With PET-OMAD-S (machine-learned potential), we obtain for Pb3HgS4 (P4/mmm) an E_f of -0.41 eV atom⁻¹.
With DFT (LDA), we obtain for ordered Hg0.75Zn0.25S (Amm2) an E_f of -0.42 eV atom⁻¹.
Calculations on ZrTi4Se10 (P-3m1) with DFT-r2SCAN (remark: doubtful: it includes the strain energy of another functional's geometry) yield an E_f of -1.34 eV atom⁻¹.
With DFT-PBEsol, we obtain for Ni2In3 (P-3m1) (uniaxial strain ∥ [11-20]: -0.75%) a V/N of 17.3 Å³/atom. When unstrained Ni2In3 (P-3m1) is measured, the volume is 17.65 Å³/atom (diffraction).
With PET-MAD-S 1.6 (machine-learned potential), we obtain for ZnTiF6 (R-3) a V/N of 12.9 Å³/atom.
Calculations on CdScBi (P4/nmm) with DFT-r2SCAN yield a N(E) within ~0.2 eV of EF of 0.411 states/eV per atom.
Calculations on MnFePd2Ni4 (P4/mmm) with optB88-vdW (remark: doubtful: it includes the strain energy of another functional's geometry) yield an E_f of -0.06 eV atom⁻¹.
Calculations on UPO (P4/nmm) with DFT-r2SCAN yield a total magnetic moment per atom of 0.86 μ_B/atom.
Calculations on C10H6B2F4N4 (C2/m) with rVV10 (remark: without LO-TO splitting) yield an ω_max(Γ) of 3382 cm⁻¹.
Calculations on AlGaSSe2 (P4_3) with DFT-PBEsol yield an average electron effective mass of 0.26 mₑ.
With DFT-HSE06, we obtain for RuCu3Al4 (P4/mmm) (remark: without LO-TO splitting) an ω_max(Γ) of 334 cm⁻¹.
With DFT-HSE06, we obtain for Ta2W6NbCo (Amm2) a total magnetic moment per atom of 0.21 μ_B/atom.
With DFT-r2SCAN, we obtain for NiZnAs (P4/nmm) a V/N of 14.3 Å³/atom.
With DFT-HSE06, we obtain for V2Ru (P-3m1) a V/N of 13.0 Å³/atom.
With DFT (LDA), we obtain for PbSi4 (Imm2) (on the lattice of SnSi4) a computed band gap of 0.00 eV.
With HSE03, we obtain for RaSrCaFeS6 (F-43m) ((111)-layered antiferromagnetic order) a computed band gap of 0.00 eV.
With GW (G₀W₀@r²SCAN), we obtain for Mg3Nb6O11 (P-3m1) (under biaxial strain of +1.5% in the (10-10) plane, other dimensions fixed) a computed Eg (direct) of 1.645 eV.
With DFT-PBEsol, we obtain for Pt2Ni3Ge4 (P3m1) an elastic modulus C33 of 273.8 GPa, an elastic modulus C44 of 53.79 GPa, a Poisson's ratio (Hill) of 0.359, a longitudinal wave velocity of the polycrystalline aggregate of 4.657 km s⁻¹, a transverse elastic wave velocity in the polycrystal of 2.182 km s⁻¹ and a Debye temperature from elastic constants of 299.6 K.
Calculations on Re2MoSe4Te2 (P3m1) with r²SCAN+rVV10 yield a N(E) within ~0.2 eV of EF of 0.494 states/eV per atom.
With TM, we obtain for RuAsTe (P2_1) (remark: doubtful: it includes the strain energy of another functional's geometry) an E_f of -0.38 eV atom⁻¹.
Calculations on Co2Pt2PdNi (P4mm) ((001) plane strained biaxially by +1.5%) with DFT-r2SCAN yield a total magnetic moment per atom of 1.04 μ_B/atom.
Calculations on Rb4HfSe4 (I-42m) ((001) plane strained biaxially by +2.25%) with RS-DDH yield a computed Eg (direct) of 4.320 eV.
With PET-OMAD-S (machine-learned potential), we obtain for 33R-SiC (R3m) ((10-10) plane strained biaxially by +2.4%) an elastic strain energy of 18.62 meV per atom and a ⟨σ∥⟩ (tension positive) of 11.57 GPa.
Calculations on YScRh2Te2 (P-4m2) with DFT-r2SCAN yield a V/N of 21.8 Å³/atom.
Calculations on Pb2LaBiO6 (C2/m) (on the lattice of Ba2LaBiO6) with DFT (LDA) yield a computed Eg (direct) of 1.389 eV.
With MS2, we obtain for AgCd2AlTe4 (I-42m) (remark: doubtful: it includes the strain energy of another functional's geometry) an E_f of -0.37 eV atom⁻¹.
Calculations on Ag2PdSn (P3m1) with PET-OMat-S (machine-learned potential) yield a V/N of 19.2 Å³/atom.
Calculations on PdNiGe2 (P21/m) (-3.6% uniaxial strain along [001], other dimensions held) with DFT-r2SCAN yield a N(E) within ~0.2 eV of EF of 0.289 states/eV per atom, an elastic strain energy of 12.63 meV per atom and an applied uniaxial stress (σ > 0 for tension) of -7.841 GPa.
With DFT-HSE06, we obtain for Li8Hg (I4/mmm) (remark: doubtful: it includes the strain energy of another functional's geometry) an E_f of -0.13 eV atom⁻¹.
With DFT-r2SCAN, we obtain for ordered Sr0.5Ca0.5O (P-3m1) (P-3m1 ordered phase, 25% dissimilar pairs) a V/N of 15.3 Å³/atom.
Calculations on TeAsCl (C2/m) with evGW0@r²SCAN yield a computed band gap of 0.95 eV.
With PET-OMat-S (machine-learned potential), we obtain for CsMg3CdP3 (Pmm2) a V/N of 25.9 Å³/atom.